DFT results

sodium metagallate (I-42d)
functional: HSE06
calculated energy band gap: 4.53 eV

Ti2Ta2Zn (Fmmm), (100) surface, 6.9 Å thick
functional: SCAN+rVV10
calculated energy band gap: 0.00 eV

TaMoS2Se2 (Pmc2_1), isolated sheet, 4-layer stack
functional: HSE06+D3(BJ)
calculated energy band gap: 0.00 eV

PtCuZn3 (C2/c)
functional: optPBE-vdW
calculated energy band gap: 0.00 eV

Ge2Si2C (Cm), (010) surface, 3.6 Å film
functional: LDA
calculated energy band gap: 0.66 eV

ordered PdBiTe0.5Se0.5 (P2_1)
functional: LDA
calculated energy band gap: 0.00 eV

1T-niobium(IV) telluride (P-3m1), isolated sheet, 1 ML
functional: HISS
calculated energy band gap: 0.00 eV
lab value: bulk NbTe2 (C2/m): band gap = 0 eV (a metal, no gap)

BaIrGa2 (R-3m), (11-20) surface, 12.8 Å thick
functional: HSE06
calculated energy band gap: 0.00 eV

BaTiV2O8 (P-3m1), (10-10) surface, 4.8 Å film
functional: HSE06
calculated energy band gap: 1.11 eV

WV2IrO8 (Imm2), (010) surface, 9.9 Å film
functional: HSE06
calculated energy band gap: 0.00 eV

ordered RuGe0.5Si0.5 (Fm-3m), (110) surface, 4.2 Å thick
functional: r²SCAN+SOC
calculated energy band gap: 0.00 eV
lab value: bulk RuGe0.5Si0.5 (alloy, P213): band gap = 0.2 eV (electrical transport)

Mg5In6Ga (Immm)
functional: HSE06
calculated energy band gap: 0.00 eV

CeIr2Ge2 (P4/nmm)
functional: SOGGA
calculated energy band gap: 0.00 eV

Li4SrAs2 (R-3m), (11-20) surface, 10.9 Å film
functional: HSE06
calculated energy band gap: 1.60 eV

ordered In0.375Ga0.125Al0.5Sb0.875As0.125 (Pm)
functional: r²SCAN50
calculated energy band gap: 2.78 eV

RuNi2Cu2 (R-3m)
functional: HSE06
calculated energy band gap: 0.00 eV